Calculated properties

| compound | symmetry | experimental value | functional | result |
|---|---|---|---|---|
| Er3BeCrS7 | P63 | - | DFT-r2SCAN | electron mass m* in the basal (ab) plane 9.7 m_e; electron mass parallel to the c-axis 1.3 m_e |
| La4Sb3S | P2/c | - | r2SCAN+rVV10 | ΔE_f -1.73 eV/atom |
| GaIrO4 | P21/c | - | DFT-r2SCAN | ρλ figure of merit along the worst transport axis 438 ×10⁻¹⁶ Ω m² |
| SrPt6B4 | P-3m1 | - | DFT-r2SCAN | mean Sr Bader volume 19.6 Å^3; mean Pt Bader volume 21.0 Å^3; mean B Bader volume 6.8 Å^3 |
| K4CuAgSb2 | C2/m | - | r2SCAN+rVV10 | effective mass of electrons 0.42 m_e |
| SrW6S8 | R-3 | - | DFT-r2SCAN | DOS at E_F with SOC 0.45 per eV per atom |
| SrMgPd | P-62m | - | DFT-r2SCAN | ħω_p 3.89 eV; rms Fermi velocity ⟨v_F²⟩^(1/2) 6.52 ×10⁵ m/s; figure of merit ρ_0λ 22.3 ×10⁻¹⁶ Ω m²; minimum unscreened plasma frequency 3.83 eV; largest principal plasma frequency 3.99 eV; ρλ product along the best axis 20.9 ×10⁻¹⁶ Ω m² |
| KCdCoCl5 | C2/c | - | r2SCAN+U+rVV10 | mean K Bader volume 21.5 Å^3; mean Cd Bader volume 16.0 Å^3; mean Co Bader volume 13.0 Å^3; mean Cl Bader volume 32.1 Å^3 |
| RaCo2(PO4)2 | R-3 | - | r2SCAN+U | EFG V_zz (Ra) 26.2 ×10²¹ V/m²; (V_xx − V_yy)/V_zz at the Ra site 0.00; EFG V_zz (Co) 10.6 ×10²¹ V/m²; (V_xx − V_yy)/V_zz at the Co site 0.00; magnitude of the Co quadrupole coupling constant 108 MHz; Co NQR frequency ν_NQR (highest line) 23.1 MHz |
| CuIn4 | I4/mmm | - | DFT-r2SCAN | mean Cu Bader volume 16.4 Å^3; mean In Bader volume 25.6 Å^3 |
| ZrW2O8 | C2/m | - | r2SCAN+rVV10 shifted to the HSE06 gap | RI at 589 nm (40° from the c axis) 2.04; RI at 589 nm (along b) 2.11; refractive index for 589 nm light polarised at an angle of 46° to the a-axis 2.14 |
| MgNi2Zn | P4/mmm | - | DFT-r2SCAN | ε_2 at 0.5 eV excluding the intraband (Drude) term 98; ε_2 at 0.75 eV excluding the intraband (Drude) term 44; ε_2 at 1 eV excluding the intraband (Drude) term 32; ε_2 at 1.25 eV excluding the intraband (Drude) term 26; ε_2 at 1.5 eV excluding the intraband (Drude) term 21; ε_2 at 2 eV excluding the intraband (Drude) term 13 |
| C6H14Cl3N2NaO8 | P-1 | volume = 10.90 Å³/atom (200 K, diffraction) | r2SCAN+rVV10 | average volume per atom 10.4 Å³/atom |
| Tl2Pb3PaSe6 | C2/m | - | r2SCAN+rVV10 | magnetic moment at the Pa site 0.98 Bohr magnetons |
| BaCrWO6 | C2 | - | r2SCAN+U | magnitude of the Cr quadrupole coupling constant 28.3 MHz; Cr NQR frequency ν_NQR (highest line) 14.3 MHz; EFG V_zz (W) -16.0 ×10²¹ V/m²; (V_xx − V_yy)/V_zz at the W site 0.07 |
| C11H13CuN5O4 | P-1 | - | r2SCAN+rVV10 | ΔE_f -0.32 eV/atom |